Calculated properties

## Ru3Ta (Pm-3m, No. 221)
PET-OMat-S (machine-learned potential) results
formation energy: -0.18 eV/atom

## HgCd2Mg3Te6 (Cm, No. 8), uniaxial strain ε = +3% along [100]
HSE results
calculated band gap: 1.72 eV

## paraguanajuatite (Bi2Se3), uniaxial strain ε = -0.5% along [11-20]
r2SCAN+D3(BJ) results
volume: 29.0 Å³/atom
experiment: unstrained Bi2Se3 (R-3m): volume 28.38 Å³/atom (diffraction)

## Co3Pt (Pm-3m, No. 221), (110) biaxial strain, ε = -0.8%
MEAM (force field) results
energy relative to the unstrained cell: 1.937 meV/atom
mean in-plane stress, positive in tension: -3.108 GPa